Simulation summary

## cubic BiF3, initially in the Fm-3m phase
PBE+D3(BJ) results
formation energy per atom: -2.26 eV per atom
experiment: formation enthalpy = -904 kJ/mol (cubic)

## WC-type NNb
DFT-r2SCAN results
a-axis lattice constant: 2.953 Å
lattice parameter c: 2.876 Å
calculated density: 8.173 g/cm^3
mean distance to the closest neighbouring atom: 2.230 Å
minimum first-shell distance around N: 2.230 Å
largest N–ligand distance in the first coordination shell: 2.230 Å
experiment: a = 2.95, c = 2.772 Å (WC type, N-deficient, NbN0.80-NbN0.90); NNb (hexagonal): density = 8.43 g/cm³

## fluorite-type CoSi2 (Fm-3m), biaxial ε∥ = -1.5%, (111) plane
DFT (LDA) results
DOS near EF (about ±0.2 eV): 0.328 states/eV per atom
average Fermi velocity: 7.684 10⁵ m/s
elastic strain energy: 6.770 meV atom⁻¹
mean in-plane stress σ∥ (positive = tensile): -5.724 GPa

## cobalt fluoride (CoF2) (P4_2/mnm)
DFT-HSE06 results
computed energy band gap: 4.89 eV

## Mo2S2SeTe (P3m1), biaxial ε∥ = +1.5%, (0001) plane
PBE+D3(BJ) results
volume: 19.8 Å³/atom

## indium gallium selenide (InGaSe2) (R3m), 6 GPa
DFT-HSE06 results
computed minimum direct band gap: 1.454 eV

## magnesium zinc oxide (Mg5ZnO6) (Cmmm), biaxial ε∥ = +1%, (001) plane
DFT-PBEsol results
static dielectric constant ε0: 12.5

## senarmontite (O3Sb2)
CHGNet 0.3.0+D3(BJ) (machine-learned potential) results
volume: 16.2 Å³/atom
experiment: volume = 17.17 Å³/atom (diffraction)

## tantalum titanium silicide (TaTi3Si4) (Pmmm), uniaxially strained by +1.6% along [100], zero transverse strain
DFT-PBEsol results
DOS near EF (about ±0.2 eV): 0.593 states/eV per atom
elastic strain energy: 2.806 meV atom⁻¹
stress along the uniaxial loading direction (positive for tension): 3.818 GPa

## strontium titanium tin oxide (Sr2TiSnO6) (P4/mmm), 3 GPa
rigid-ion Morse (force field) results
volume: 12.5 Å³/atom

## KPdIn intermetallic (F-43m)
DFT (LDA) results
DOS near EF (about ±0.2 eV): 0.525 states/eV per atom

## Cu2NiSn intermetallic (Cmcm), biaxial ε∥ = -0.5%, (001) plane
DFT (LDA) results
volume: 12.8 Å³/atom
experiment: unstrained Cu2NiSn (Fm-3m): volume = 13.26 Å³/atom (diffraction)

## KTlI2 (P-3m1)
DFT-PBEsol results
static dielectric constant ε0: 9.8

## InAlO3 (R-3c)
DFT-PBEsol results
elastic tensor component C44: 93.04 GPa
Hill-averaged Poisson ratio: 0.328
polycrystalline P-wave velocity: 6.867 km/s
transverse sound velocity vt of the polycrystalline aggregate: 3.474 km/s
Debye temperature from elastic constants: 539.0 K

## calcium lithium germanide (Ca2LiGe) (F-43m)
MS2 results
DOS near EF (about ±0.2 eV): 0.621 states/eV per atom

## CaPbHf2O6 (Amm2)
DFT-HSE06 results
computed energy band gap: 4.41 eV